DFT results

PBEsol gives A15 SbTa$_{3}$ a cell length a of 5.239 Å, a ρ of 15.35 g/cm^3 and a mean nearest-neighbour distance of 2.697 Å. Experimentally, it has a = 5.259 Å (A15).

r2SCAN gives CNNaO in R3m (under 5 GPa pressure) a cell length a of 3.344 Å, a unit cell dimension c of 15.02 Å, a ρ of 2.226 g/cm^3, a mean nearest-neighbour distance of 1.477 Å, a shortest center-to-vertex distance in the C coordination polyhedron of 1.180 Å and a distance from C to its farthest first-shell neighbor of 1.222 Å. In the lab, CNNaO (F5_1 type, R3m) at ambient pressure shows a density of 1.937 g/cm³. In the lab, CNNaO (R3m) at ambient pressure shows a = 3.576, c = 15.1 Å.

PBEsol gives IrO2 in P42/mnm a cell length a of 4.485 Å, a unit cell dimension c of 3.165 Å, a ρ of 11.70 g/cm^3 and a mean nearest-neighbour distance of 1.959 Å. In experiments on it, a = 4.49, c = 3.14 Å (rutile) and the density is 11.7 g/cm³.

r2SCAN gives GaBAs2 in P-4m2 (+1.2% biaxial strain in the (001) plane) a cell length a of 3.705 Å, a unit cell dimension c of 5.322 Å, a ρ of 5.236 g/cm^3, a mean nearest-neighbour distance of 2.231 Å, a shortest center-to-vertex distance in the Ga coordination polyhedron of 2.396 Å and a distance from Ga to its farthest first-shell neighbor of 2.396 Å.

PBEsol gives C$_{2}$SiTa in R$\bar{3}$m a cell length a of 2.974 Å, a unit cell dimension c of 15.17 Å, a ρ of 9.993 g/cm^3 and a mean nearest-neighbour distance of 2.092 Å.

PBEsol gives zinc-blende GaAs in F-43m (at 1.5 GPa) a cell length a of 5.624 Å, a ρ of 5.400 g/cm^3, a mean nearest-neighbour distance of 2.435 Å, a shortest center-to-vertex distance in the Ga coordination polyhedron of 2.435 Å, a distance from Ga to its farthest first-shell neighbor of 2.435 Å and a volume change of -1.942 %. Experiment gives GaAs (F-43m) at ambient pressure a density of 5.3 g/cm³ (298 K). Experiment gives GaAs (zincblende, F-43m) at ambient pressure a = 5.653 Å (300 K).

PBEsol predicts that hafnon (HfO$_{4}$Si) has a cell length a of 6.561 Å, a unit cell dimension c of 5.961 Å, a ρ of 7.003 g/cm^3 and a mean nearest-neighbour distance of 1.710 Å. When it is measured, a = 6.573, c = 5.964 Å (hafnon) and the density is 6.976 g/cm³ (hafnon, zircon type, from X-ray cell).

r2SCAN predicts that Br$_{4}$K$_{2}$Pt in P4/mmm (-2% isotropic strain within the (001) plane) has a cell length a of 7.259 Å, a unit cell dimension c of 4.391 Å, a ρ of 4.256 g/cm^3, a mean nearest-neighbour distance of 2.715 Å, a shortest center-to-vertex distance in the K coordination polyhedron of 3.379 Å and a distance from K to its farthest first-shell neighbor of 3.379 Å. Experimentally, unstrained Br4K2Pt (P4/mmm) has a = 7.35, c = 4.326 Å (cell quoted from ICSD 6063).

r2SCAN gives cubic CdCl$_{3}$Cs in Pm$\bar{3}$m (under 1.5 GPa pressure) a cell length a of 5.194 Å, a ρ of 4.168 g/cm^3, a mean nearest-neighbour distance of 2.812 Å, a shortest center-to-vertex distance in the Cl coordination polyhedron of 2.597 Å, a distance from Cl to its farthest first-shell neighbor of 2.597 Å and a volume change of -3.711 %. In experiments on CdCl3Cs (P63/mmc) at ambient pressure, the density is 3.96 g/cm³ (single crystal, measured density). In experiments on CdCl3Cs (Pm-3m) at ambient pressure, a = 5.2 Å (diffraction).

PBEsol predicts that Na$_{2}$Te in Fm$\bar{3}$m has a cell length a of 7.237 Å, a ρ of 3.042 g/cm^3, a mean nearest-neighbour distance of 3.134 Å, a shortest center-to-vertex distance in the Te coordination polyhedron of 3.134 Å and a distance from Te to its farthest first-shell neighbor of 3.134 Å. Measurements on it find a = 7.32 Å (CaF2 type) and a density of 2.9 g/cm³.

PBEsol predicts that CaF2-type Al$_{2}$Pt (under 3 GPa pressure) has a cell length a of 5.856 Å, a ρ of 8.236 g/cm^3, a mean nearest-neighbour distance of 2.536 Å, a shortest center-to-vertex distance in the Pt coordination polyhedron of 2.536 Å, a distance from Pt to its farthest first-shell neighbor of 2.536 Å and a volume change of -2.047 %. In experiments on Al2Pt (cF12, Fm-3m) at ambient pressure, a = 5.92 Å. In experiments on Al2Pt (Fm-3m) at ambient pressure, the density is 7.963 g/cm³ (X-ray).

r2SCAN gives AlN$_{2}$W in P3m1 a cell length a of 2.976 Å, a unit cell dimension c of 5.768 Å, a ρ of 8.962 g/cm^3 and a mean nearest-neighbour distance of 1.894 Å.

PBEsol gives frohbergite (FeTe$_{2}$) a cell length a of 5.194 Å, a b of 6.188 Å, a unit cell dimension c of 3.851 Å, a ρ of 8.345 g/cm^3 and a mean nearest-neighbour distance of 2.525 Å. Measurements on it find a = 5.26 Å (ε, oP6, on the paper's own axes) and a density of 8.094 g/cm³ (frohbergite, X-ray).

PBEsol predicts that ZnTe in F-43m has a cell length a of 6.068 Å, a ρ of 5.736 g/cm^3 and a mean nearest-neighbour distance of 2.628 Å. In the lab, it shows a = 6.103 Å (cubic) and a density of 5.51 g/cm³ (cubic, 298 K).

PBEsol gives NaNbS$_{2}$ in P6$_{3}$/mmc (uniaxially strained by -1% along [0001]) a cell length a of 3.381 Å, a unit cell dimension c of 14.04 Å, a ρ of 4.302 g/cm^3, a mean nearest-neighbour distance of 2.557 Å, a shortest center-to-vertex distance in the S coordination polyhedron of 2.484 Å and a distance from S to its farthest first-shell neighbor of 2.484 Å. When unstrained NaNbS2 (P63/mmc) is measured, a = 3.366, c = 14.52 Å (diffraction).

PBEsol predicts that GeMgN$_{2}$ in R$\bar{3}$m (+3% isotropic strain within the (0001) plane) has a cell length a of 3.054 Å, a unit cell dimension c of 14.81 Å, a ρ of 5.201 g/cm^3, a mean nearest-neighbour distance of 2.117 Å, a shortest center-to-vertex distance in the Ge coordination polyhedron of 2.078 Å and a distance from Ge to its farthest first-shell neighbor of 2.078 Å. As measured, unstrained GeMgN2 (Pna21) has a density of 4.41 g/cm³ (X-ray density, X-ray powder diffraction).

PBEsol predicts that AlCNb$_{2}$ MAX phase in P6$_{3}$/mmc (under 6 GPa pressure) has a cell length a of 3.059 Å, a unit cell dimension c of 13.71 Å, a ρ of 6.719 g/cm^3, a mean nearest-neighbour distance of 2.320 Å, a shortest center-to-vertex distance in the C coordination polyhedron of 2.155 Å and a distance from C to its farthest first-shell neighbor of 2.155 Å. Experiment gives AlCNb2 (P63/mmc) at ambient pressure a = 3.103, c = 13.83 Å and a density of 6.5 g/cm³ (theoretical density from lattice parameters).

PBEsol predicts that ordered Sc$_{0.5}$Ga$_{0.5}$N in P3m1 (under 5 GPa pressure) has a cell length a of 3.333 Å, a unit cell dimension c of 5.155 Å, a ρ of 4.776 g/cm^3, a mean nearest-neighbour distance of 1.966 Å, a shortest center-to-vertex distance in the Ga coordination polyhedron of 1.928 Å and a distance from Ga to its farthest first-shell neighbor of 1.992 Å.

PBEsol gives Al$_{2}$As$_{2}$InP in P3m1 (uniaxially strained by -2.25% along [1$\bar{1}$00]) a cell length a of 3.998 Å, a unit cell dimension c of 10.01 Å, a ρ of 4.127 g/cm^3, a mean nearest-neighbour distance of 2.436 Å, a shortest center-to-vertex distance in the P coordination polyhedron of 2.375 Å and a distance from P to its farthest first-shell neighbor of 2.440 Å.

r2SCAN predicts that GeSi3 in P3m1 (-2% biaxial strain in the (0001) plane) has a cell length a of 3.788 Å, a unit cell dimension c of 6.432 Å, a ρ of 3.259 g/cm^3, a mean nearest-neighbour distance of 2.341 Å, a shortest center-to-vertex distance in the Ge coordination polyhedron of 2.351 Å and a distance from Ge to its farthest first-shell neighbor of 2.405 Å.

PBEsol gives rock-salt PbS (NaCl-type starting structure) a cell length a of 5.898 Å, a ρ of 7.747 g/cm^3, a mean nearest-neighbour distance of 2.949 Å and a shortest distance between lead and a neighbouring atom of 2.949 Å. In experiments on it, a = 5.92 Å (NaCl type, 298 K) and the density is 7.59 g/cm³ (galena).

PBEsol gives rutile F$_{2}$Mg in P4$_{2}$/mnm (under 6 GPa pressure) a cell length a of 4.538 Å, a unit cell dimension c of 3.011 Å, a ρ of 3.337 g/cm^3, a mean nearest-neighbour distance of 1.941 Å, a shortest center-to-vertex distance in the Mg coordination polyhedron of 1.941 Å and a distance from Mg to its farthest first-shell neighbor of 1.968 Å. Experiment gives F2Mg (sellaite, rutile type, P42/mnm) at ambient pressure a = 4.61, c = 3.06 Å. Experiment gives F2Mg (tetragonal, P42/mnm) at ambient pressure a density of 3.177 g/cm³ (single crystal, 298 K).

PBEsol gives rock-salt MgSe in Fm$\bar{3}$m (under 6 GPa pressure) a cell length a of 5.309 Å, a ρ of 4.584 g/cm^3, a mean nearest-neighbour distance of 2.655 Å, a shortest center-to-vertex distance in the Mg coordination polyhedron of 2.655 Å, a distance from Mg to its farthest first-shell neighbor of 2.655 Å and a volume change of -7.537 %. Experiment gives MgSe (NaCl type, Fm-3m) at ambient pressure a = 5.451 Å. Experiment gives MgSe (halite type, Fm-3m) at ambient pressure a density of 4.27 g/cm³.

PBEsol gives A15 AlMo$_{3}$ in Pm$\bar{3}$n (under 6 GPa pressure) a cell length a of 4.881 Å, a ρ of 8.989 g/cm^3, a mean nearest-neighbour distance of 2.513 Å, a shortest center-to-vertex distance in the Mo coordination polyhedron of 2.441 Å, a distance from Mo to its farthest first-shell neighbor of 2.989 Å and a volume change of -2.361 %. In the lab, AlMo3 (A15, Pm-3n) at ambient pressure shows a = 4.95 Å. In the lab, AlMo3 (Pm-3n) at ambient pressure shows a density of 8.2 g/cm³.